Ag2GeS3 in Cc, point defect Hg_Ag (site 1 of 2), 1-in-12 replacement / HSE / calculated largest Eg near the Fermi energy: 1.119 eV / calculated highest occupied to lowest unoccupied eigenvalue gap: 0.000 eV; vs experiment: Ag2GeS3 (Cmc21): optical gap 2.04 eV (extrapolated as for an indirect gap, at an unstated temperature, by diffuse reflectance, on a polycrystalline sample)
Cu3YP2 in P-1, point defect V_Y⁰, 24-site supercell / HSE12s / near-Fermi-level density of states (DOS, window half-width ≈ 0.4 eV): 0.165 states/eV per atom
inverse Heusler AlCoMn2 in F-43m / GGA-PBEsol (remark: doubtful) / net magnetization: 0.5 μ_B/atom; vs experiment: saturation moment per atom 0.4875 μB (polycrystal, 5 K, SQUID)
ZnIrY in Cmcm / r2SCAN+SOC (remark: doubtful: it includes the strain energy of another functional's geometry) / formation energy from the elements: -0.7 eV per atom
AuCaSb in P63mc / PET-MAD-S 1.6 (machine-learned potential) / lowest Γ-point phonon frequency excluding acoustic modes (imaginary reported as negative): 44.59 cm^-1
MoWSSe3 in P2/m, freestanding sheet, 1 layer thick / optB86b-vdW / calculated minimum vertical band gap: 1.575 eV
CaPt2AlSi in P4/nmm, neutral C interstitial, 30-atom cell, from the pure elements / r²SCAN / formation enthalpy: 1.9 eV
AgMgBa in I4/mmm / GGA-PBEsol / calculated energy gap: 0.0 eV
IrZr2P in P21/m / r²SCAN / a: 5.318 Å / b: 3.819 Å / lattice constant c: 7.598 Å / density ρ: 9.262 g/cm³ / average nearest-neighbor distance: 2.610 Å / conventional unit cell angle β: 109.5 °
GaAlSSe2 in Cc / rMS-RPBEl (remark: doubtful: it includes the strain energy of another functional's geometry) / formation energy from the elements: -0.7 eV per atom
MgYAg6 in C2/m / GGA-PBEsol / near-Fermi-level density of states (DOS, window half-width ≈ 0.4 eV): 0.388 states/eV per atom / Hill-averaged shear modulus GH: 27.70 GPa / Hill-averaged Young's modulus: 75.63 GPa / Poisson's ratio (Hill): 0.365
Ba4LaO5 in I4, (100) surface, 17.1 Å film / r²SCAN / vacuum work function: 2.4 eV
2H-NbSe2, point defect Mo_Nb, 1-in-8 replacement / PBEsol+DMFT / highest long-lived on-site d-electron moment in the paramagnetic (PM) phase: 0.359 Bohr magnetons / largest unscreened (instantaneous) d-shell local moment: 1.806 Bohr magnetons
AgIn2PTe2 in I-4m2 / r²SCAN / calculated energy gap: 0.3 eV
GaB2P3(1 0 0) slab in Imm2, slab thickness = 6.7 Å / HSE / calculated energy gap: 1.3 eV
Pb3Co11Si2 in P4/mmm / DFT-LDA / near-Fermi-level density of states (DOS, window half-width ≈ 0.4 eV): 1.277 states/eV per atom / spin polarization P close to the Fermi level: -43.80 % / Hill-averaged shear modulus GH: 44.10 GPa / Hill-averaged Young's modulus: 123.0 GPa / highest Gamma-point phonon wavenumber of the calculated cell: 425.1 cm^-1 / maximum spin magnetic moment on a single atom: 1.286 Bohr magnetons
PdCo4Mn(1 1 0) slab in P2/m, slab thickness = 4.4 Å / LDA+SOC / net magnetization: 1.8 μ_B/atom
CrCs4Te4(1 1 0) slab in I-42m, slab thickness = 15.9 Å / BEEF-vdW (remark: doubtful: it includes the strain energy of another functional's geometry) / surface energy σ: 0.2 J/m²
Al4ZnNi2Hf in I4/mmm, point defect Hf_Zn⁰, 32-atom supercell, referenced to the pure elements / GGA-PBEsol / formation enthalpy: 0.4 eV
Ga6Te4SeS in Cm, sheet, 1 layer / r2SCAN+D3(BJ) / average nearest-neighbor distance: 2.482 Å / thickness t measured between outermost atomic centres: 5.513 Å / a: 3.965 Å / b: 22.71 Å
InAgAuCa in F-43m, point defect V_In⁰, 32-atom supercell, referenced to the pure elements / r²SCAN (remark: doubtful) / formation enthalpy: 1.5 eV
BiSb3Se4Te2, point defect P_Te (next to 1 Bi and 5 Sb) in a sheet, 1-in-4 replacement / r²SCAN (remark: doubtful) / vacuum work function: 5.7 eV
RhCs4O4 in I4/m, point defect F_O, 1-in-16 replacement / DFT-LDA (remark: not the ground state) / total spin magnetic moment of the cell: 9 Bohr magnetons / maximum spin magnetic moment on a single atom: 1.498 Bohr magnetons
RhTaP(0 1 0) slab in Pnma, slab thickness = 5.6 Å / HSE (remark: doubtful: it includes the strain energy of another functional's geometry) / surface energy σ: 2.4 J/m²
Cd2SeS in Pmc21 / GGA-PBEsol / conduction-band effective mass: 0.08 m_e
Sn3Se4 in C2/m / DFT-LDA / near-Fermi-level density of states (DOS, window half-width ≈ 0.4 eV): 0.506 states/eV per atom
NbHf4TiC6 in P3m1, point defect O_C (site 1 of 6), 1-in-24 replacement / HSE / near-Fermi-level density of states (DOS, window half-width ≈ 0.4 eV): 0.150 states/eV per atom
GaAgSeS in Pc / GGA-PBEsol / directional harmonic mean hole mass ⟨1/mh*⟩⁻¹: 0.267 m_e / Hill-averaged shear modulus GH: 20.32 GPa / Hill-averaged Young's modulus: 55.20 GPa / highest Gamma-point phonon wavenumber of the calculated cell: 347.4 cm^-1 / mixing energy relative to AgGaS2 and AgGaSe2 in the Pna21 structure: 3.572 meV per atom / Poisson's ratio (Hill): 0.358
Hf4SSe7 in Pm, point defect Ta_Hf (site 3 of 4), 1-in-8 replacement / r2SCAN+D3(BJ) (remark: doubtful) / total spin magnetic moment of the cell: 1 Bohr magnetons / maximum spin magnetic moment on a single atom: 0.445 Bohr magnetons
NiAl2O4 in I41/amd, Ta substituting for Al, 1 in 8 / rev-vdW-DF2 / near-Fermi-level density of states (DOS, window half-width ≈ 0.4 eV): 0.373 states/eV per atom / spin polarization P close to the Fermi level: -99.20 % / total spin magnetic moment of the cell: 6 Bohr magnetons / maximum spin magnetic moment on a single atom: 1.409 Bohr magnetons
Cd5Se4Te in I-4 / bond-order (force field) / Hill-averaged shear modulus GH: 17.06 GPa / Hill-averaged Young's modulus: 45.62 GPa / elastic stiffness c11: 65.54 GPa / elastic stiffness c12: 33.05 GPa / elastic stiffness c13: 40.08 GPa / elastic stiffness c33: 61.91 GPa
Ti3Al in P63/mmc, Mo substituting for Ti, 1 in 18 / DFT-LDA / calculated highest occupied to lowest unoccupied eigenvalue gap: 0.000 eV